Calculated properties

Formula	Symmetry	Case	Functional	Remark	Result	experiment
HfTa2Nb2C5	Imm2	(010) surface, 4.5 Å film	DFT (r2SCAN)	-	surface energy σ 1.82 J/m²	-
Ga3AlP4	Amm2	Ge substituting for P (next to 4 Ga), 1 in 16	DFT (PBEsol)	-	calculated maximum bandgap in the neighbourhood of the Fermi energy 0.960 eV; calculated highest occupied to lowest unoccupied eigenvalue gap 0.000 eV	-
hafnium silicate (010)	Cmmm	9.7 Å film	BLYP	-	VBM depth below vacuum 6.51 eV	-
PdNiGe	P4/nmm	neutral Pd vacancy defect, 24-atom cell	DFT (PBE)	-	near-Fermi-level density of states (DOS, window half-width ≈ 0.4 eV) 0.267 states/eV per atom	-
face-centered cubic strontium	-	-	MACE-MPA-0 (machine-learned potential)	-	Hill-averaged shear modulus G_H 7.79 GPa; E_VRH 19.75 GPa; stiffness matrix element C11 21.06 GPa; stiffness matrix element C12 10.70 GPa; stiffness matrix element C44 10.24 GPa; ν (Hill average) 0.268	shear modulus = 6.2 GPa (α (fcc)), Young's modulus = 15.7 GPa (fcc, 300 K, annealed), C11 = 17 GPa (from measured phonon spectra), C12 = 12.04 GPa (from measured phonon spectra), C44 = 9.9 GPa (from measured phonon spectra), Poisson's ratio = 0.284
AlB2-type lutetium diboride	-	-	DFT (r2SCAN)	-	lattice parameter a 3.236 Å; c-axis length 3.700 Å; density 9.728 g/cm3; mean nearest-neighbour (NN) spacing 2.122 Å; shortest interatomic distance d_min 1.868 Å	a = 3.244 Å (AlB2 type), density = 9.656 g/cm³ (X-ray density)
AgPb (110)	Pm-3m	12.9 Å film	revPBE	-	near-Fermi-level density of states (DOS, window half-width ≈ 0.2 eV) 0.370 states/eV per atom	-
Ga₂NAs	R3m	C on the N site, 1 in 7	DFT (PBEsol)	-	near-Fermi-level density of states (DOS, window half-width ≈ 0.4 eV) 0.130 states/eV per atom	-
germanium monosulfide	-	free-standing 2D crystal	PW91	doubtful: it relaxed to a cell whose proportions differ from the given one's by over 8%	conduction band minimum below the vacuum level 3.38 eV	-
CuPt-ordered InGaAs₂	-	Pb on the Ga site, 1 in 7	DFT (PBE)	-	lattice parameter a 4.273 Å; c-axis length 20.88 Å; average distance from the dopant site to its 4 nearest neighbors 2.826 Å; ΔV_atom/V_atom 2.985 %	-
In3AlGa2As3Sb3	P31m	-	DFT (PBEsol)	-	near-Fermi-level density of states (DOS, window half-width ≈ 0.4 eV) 0.125 states/eV per atom; energy relative to the composition-weighted average of InGaAsSb and InAlAsSb in their P3m1 forms 1.331 meV per atom	-
YInAl₂N₄ (11-20)	R3m	7.8 Å film	PET-MAD-S 1.6 (machine-learned potential)	-	surface energy σ 1.83 J/m²	-
corundum V2O3	R-3c	-	DFT (PBEsol)	-	V/N 9.3 Å^3/atom	volume = 9.91 Å³/atom (diffraction)
rock-salt zinc oxide	Fm-3m	-	MACE-MPA-0 (machine-learned potential)	-	enthalpy of formation -1.43 eV per atom	ZnO (hexagonal, P63mc): formation enthalpy = -350.5 kJ/mol (298 K)
Bi₂GaAlO₆	R3	-	DFT (LDA)	-	lattice parameter a 5.389 Å; c-axis length 13.29 Å	-
AuHg3O2	Pmma	-	rSCAN	doubtful: it includes the strain energy of another functional's geometry	enthalpy of formation -0.12 eV per atom	-